{"compound": "As1 K1 N2", "space_group": "Fd-3m, #227", "method": "r²SCAN", "volume [Å³ per atom]": 16.0}
{"compound": "BaCu2O2", "space_group": "I41/amd", "system": "+1% uniaxial strain along [001]", "method": "r²SCAN", "volume [Å³ per atom]": 16.5, "measured": "unstrained BaCu2O2 (I41/amd): volume = 16.48 Å³/atom (diffraction)"}
{"compound": "Al1 Ga1 Sb2", "space_group": "P63mc, #186", "method": "r2SCAN+D3(BJ)", "remark": "doubtful", "density of states within about 0.2 eV of the Fermi level [states/eV per atom]": 0.235}
{"compound": "GeSi7", "space_group": "P-4m2", "method": "LDA", "theoretical smallest direct gap [eV]": 0.561}
{"compound": "Al1 Ba1 Cu1 H6", "space_group": "F-43m, #216", "method": "GGA-PBEsol", "volume [Å³ per atom]": 11.3}
{"compound": "Al1 Ga1 S4 Zn1", "space_group": "I-4, #82", "system": "at 1 GPa", "method": "r²SCAN", "volume [Å³ per atom]": 20.5}
{"compound": "Au4 Ca1 Pt2", "space_group": "I4/mmm, #139", "system": "+1.2% uniaxial strain along [110]", "method": "r2SCAN+SOC", "density of states within about 0.2 eV of the Fermi level [states/eV per atom]": 0.415}
{"compound": "Nb2 S5", "space_group": "Pnma, #62", "method": "GGA-PBEsol", "onset of strong absorption (10 per μm) [eV]": 1.439, "reflectance at 589 nm [%]": 43.11, "refractive index at 589 nm": 3.526, "extinction coefficient at 589 nm": 2.075, "refractive index at 193 nm": 1.377, "extinction coefficient at 193 nm": 1.689}
{"compound": "P1 Pd2", "space_group": "Cmc21, #36", "method": "HSE06", "theoretical band gap [eV]": 0.00}
{"compound": "K1 La1 O6 Ti1 Zr1", "space_group": "F-43m, #216", "method": "GW (G0W0 from r2SCAN)", "theoretical band gap [eV]": 3.87}
{"compound": "Re1 S2 Se4 Ta2", "space_group": "P3m1, #156", "method": "vdW-DF2", "volume [Å³ per atom]": 24.0}
{"compound": "Al4 Ga2 N3 P3", "space_group": "Cm, #8", "system": "-2% biaxial strain in the (100) plane", "method": "HSE06", "theoretical smallest direct gap [eV]": 1.101, "energy relative to the unstrained cell [meV/atom]": 10.05, "mean in-plane stress, positive in tension [GPa]": -5.310}
{"compound": "Zr2Nb4FeAs2", "space_group": "Amm2", "method": "HSE06", "theoretical band gap [eV]": 0.00}
{"compound": "Co2BiO6", "space_group": "P-31m", "method": "r²SCAN", "magnetic moment [μB per atom]": 0.15}
{"compound": "ZrICl", "space_group": "P-1", "method": "LDA", "hole mass (harmonic mean over directions) [m_e]": 0.923}
{"compound": "Be1 Hg2 Te4 Zn1", "space_group": "P-4m2, #115", "method": "HSE12", "theoretical band gap [eV]": 1.51}
{"compound": "Nb1 Ru2 Ti2 V2 Zr1", "space_group": "P-4m2, #115", "method": "r²SCAN", "density of states within about 0.4 eV of the Fermi level [states/eV per atom]": 0.766, "largest spin moment on one atom [μB]": 2.000}
{"compound": "Ir5 Ti1", "space_group": "F-43m, #216", "method": "SevenNet-l3i5 (machine-learned potential)", "volume [Å³ per atom]": 15.8}
{"compound": "SrCaAl2O5", "space_group": "Cm", "method": "MGGAC", "remark": "doubtful", "hole mass (harmonic mean over directions) [m_e]": 1.385}
{"compound": "Sc5 Si4", "space_group": "C2/m, #12", "method": "HSE06", "density of states within about 0.2 eV of the Fermi level [states/eV per atom]": 0.519}
{"compound": "Se4 Sn3", "space_group": "C2/m, #12", "method": "OFR2", "density of states within about 0.2 eV of the Fermi level [states/eV per atom]": 0.405}
{"compound": "As1 In8 P3 Sb4", "space_group": "C2, #5", "method": "LAK", "theoretical band gap [eV]": 0.67}
{"compound": "SnCd2STe2", "space_group": "Imm2", "method": "PET-MAD-S 1.6 (machine-learned potential)", "lowest optical phonon at the zone centre (negative if imaginary) [cm⁻¹]": -67.57}
{"compound": "Cl2 Hg1 O2 Pb2", "space_group": "C2/m, #12", "method": "HSE06", "theoretical smallest direct gap [eV]": 3.355, "median energy of the optical transitions [eV]": 7.404}